Calculated properties

Formula, Symmetry, System, experiment, Functional, Remark, Result
elemental tin, Pm-3m, -, -, DFT (LDA), -, highest zone-center phonon frequency of the computed cell 121.3 cm⁻¹
Co1 Fe2 Ni1, Pmm2, using the CoPd2Ni cell parameters, -, DFT (PBE), -, magnetic moment 1.98 Bohr magnetons per atom
TaHf2N3, P-6m2, -, -, PET-OMat-S (machine-learned potential), -, average volume per atom 11.6 Å³/atom
Cr1 Fe1 O3, R32, (11-20)-plane biaxial strain: +1.5%, -, PW91, -, highest spin magnetic moment among all atomic sites 3.808 μ_B
O6 Pt1 S1 Sr2, C2/m, -, -, DFT (PBEsol), -, ΔE_f -1.77 eV/atom
B1 Ga2 P4 Sc1, Pm, 4 GPa, -, GLLB-SC, -, hole effective mass m_h* harmonically averaged over directions 0.649 m_0
La1 Pt5, P6/mmm, shear strain of +1.8% between the [1-100] and [11-20] directions, -, PET-OMAD-S (machine-learned potential), -, energy relative to the unstrained structure 1.047 meV atom⁻¹; shear component of the stress tensor 1.040 GPa
Ga1 In1 O5 Sn1, P2/m, -, -, hybrid DFT (HSE06), -, calculated smallest direct gap 2.923 eV
Ba2ZrNbO6, P4/mmm, -, -, DFT (r2SCAN), -, "near-Fermi-level density of states (DOS, window half-width ≈ 0.2 eV) 0.242 states/eV per atom"
Cd3ZnS2Se2, P3m1, -, -, PBEsol+U, -, calculated band gap 0.80 eV
Al1 Th1, Cmcm, uniaxial strain ∥ [100]: +1.2%, -, DFT (r2SCAN), -, calculated band gap 0.00 eV
Mg1 Pb4 Se3 Te2, Cm, shear strain of +1.5% between the [100] and [010] directions, -, DFT (PBE), -, hole effective mass m_h* harmonically averaged over directions 0.205 m_0; energy relative to the unstrained structure 0.278 meV atom⁻¹; shear component of the stress tensor 0.199 GPa
Cl6 Pb1 Sn1, R3, -, -, PET-OMat-S+D3(BJ) (machine-learned potential), -, lowest zone-centre optic mode frequency (negative when imaginary) 40.53 cm⁻¹
delafossite AgInO2, R-3m, -, "highest zone-centre phonon = 614 cm⁻¹ (3-layer polytype, powder, Raman)", DFT (PBE), without LO-TO splitting, highest optical phonon frequency at Γ 570 cm⁻¹
As1 Ba1 Ni2 Sb1, I4mm, -, -, DFT (PBEsol), -, "near-Fermi-level density of states (DOS, window half-width ≈ 0.2 eV) 0.700 states/eV per atom"
L10 NiFe, P4/mmm, "+1.6% uniaxial strain along [001], other dimensions held", "unstrained Fe0.5Ni0.5 (alloy, Fm-3m): ordered moment = 2.54 μB (single crystal, for Fe, 300 K, disordered, neutron scattering)", DFT (PBE), -, "near-Fermi-level density of states (DOS, window half-width ≈ 0.2 eV) 0.648 states/eV per atom; average v_F 4.681 10⁵ m/s; degree of spin polarisation around E_F -45.28 %; highest spin magnetic moment among all atomic sites 2.657 μ_B; energy relative to the unstrained structure 2.391 meV atom⁻¹; tension-positive uniaxial stress 4.511 GPa"
Ni15 Si4 V1, P4/mmm, -, -, DFT (PBE), -, average volume per atom 10.8 Å³/atom
Be3Ga, P-6m2, -, -, DFT (PBEsol), without LO-TO splitting, highest optical phonon frequency at Γ 568 cm⁻¹
Ga6AlSb7, Imm2, "+1% biaxial strain in the (001) plane, other dimensions held", -, DFT (r2SCAN), -, average nearest-neighbor distance ⟨d_NN⟩ 2.674 Å; shortest bond length from Sb to its first coordination sphere 2.672 Å; d_max from Sb to its first coordination shell 2.692 Å
barium selenite, P2_1/m, -, -, PET-MAD-S 1.6 (machine-learned potential), -, bulk modulus 50 GPa
Cd1 Cu2 O4, R3m, -, -, SevenNet-0 (machine-learned potential), -, ΔE_f -0.55 eV/atom
4H-germanium carbide, -, (0001)-plane biaxial strain: +1%, -, GFN1-xTB (tight binding), -, "hole effective mass m_h* harmonically averaged over directions 0.496 m_0; energy relative to the unstrained structure 2.919 meV atom⁻¹; average in-plane normal stress (+ tensile, − compressive) 3.696 GPa"
Al3 In1 N4, Pm-3m, "under uniaxial strain of -3% in the [110] direction, other dimensions fixed", -, PBE0@PBE, -, calculated smallest direct gap 5.535 eV
Ta1 W1, Cmmm, uniaxial strain ∥ [010]: -3%, -, MACE-MPA-0 (machine-learned potential), without LO-TO splitting, highest optical phonon frequency at Γ 184 cm⁻¹